Simulation summary

| Compound | Space group | System | Theory | Result | experiment |
|---|---|---|---|---|---|
| PrMnSi2 | Cmcm, orthorhombic | - | r2SCAN | average volume per atom 18.9 Å³/atom | - |
| Gd2SiO5 (gadolinium orthosilicate) | P2_1/c, monoclinic | - | PBEsol ΔSCF, scaled to measurement | est. first 4f-to-5d transition energy of Ce(III) in absorption 3.38 eV | - |
| In4As3P | Pmm2 | interstitial Fe | the study of a defect (r2SCAN+rVV10, against HSE06's band edges) | defect formation energy E_f (EF at midgap, most favorable chemical potentials) 1.90 eV; interstitial formation energy at mid-gap (elemental reference) 1.64 eV | - |
| Cd2SiS4 | I-4, tetragonal | - | r2SCAN+rVV10 | heat of formation -0.77 eV/atom | - |
| Cu2ZnSiSe2S2 | C2, monoclinic | - | HSE06 | calculated smallest direct gap 2.06 eV | - |
| Hg3Te2Se | Imm2, orthorhombic | - | r2SCAN+rVV10 | magnetization M 0.00 μB/atom | - |
| PbZrF6 (lead hexafluorozirconate) | Cmme, orthorhombic | (201) slab | r2SCAN | surface energy σ 0.39 J m-2 | - |
| wurtz-stannite Ag2CdSiS4 | - | H interstitial (H_{i}) | r2SCAN, against HSE06's band edges | donor level below the CBM 0.69 eV; ionization energy of the deepest defect level, measured from the nearer band edge 0.69 eV; acceptor level above the VBM 1.52 eV; defect formation energy of interstitial hydrogen in the +1 charge state for EF at the top of the valence band 0.38 eV | - |
| wurtzite cadmium(II) telluride | P6_3mc, hexagonal | (10-10) slab | band alignment in G0W0 (on r2SCAN's bands) | E_vac − E_VBM at the G0W0 level 6.32 eV; EA (G0W0, most stable surface) 4.47 eV | CdTe (F-43m): ionisation energy 5.72 eV; CdTe (zinc blende, F-43m): electron affinity 4.28 eV (300 K) |
| Li4Cu3Ni3Te2O16 | C2, monoclinic | (100) slab | r2SCAN | surface energy σ 1.23 J m-2 | - |
| marcasite-type ruthenium ditelluride | Pnnm, orthorhombic | - | the study of doping limits (r2SCAN, against HSE06's band edges) | n-type dopability limit below the conduction-band minimum (CBM) -0.35 eV; E_pin(p-type) − E_VBM -0.93 eV; doping limit (lesser of n-type and p-type) -0.93 eV | - |
| Ba2Zn3F10 | C2/m | (10-1) surface | r2SCAN | surface energy σ 0.60 J m-2 | - |
| CuV2S4 | P3m1 | - | r2SCAN+rVV10 | average volume per atom 16.0 Å³/atom | - |
| FeCuSb | P4/nmm | - | r2SCAN | average volume per atom 15.9 Å³/atom | - |
| W2N3 | Cm | - | r2SCAN | elongation of the Wulff polyhedron 1.03; flatness of the crystal's equilibrium form 1.173; percentage area of the main crystallographic form in the equilibrium habit 22 %; weighted surface energy of the Wulff shape 2.48 J m-2; formation energy at a particle size of 5 nm -0.349 eV/atom; equilibrium morphology sphericity 0.95 | - |
| TiNb12Sn3 | Pmmm | compare: mixture | LDA | V0 (LDA) 17.59 Å³/atom; formation energy in the local density approximation -0.176 eV/atom | - |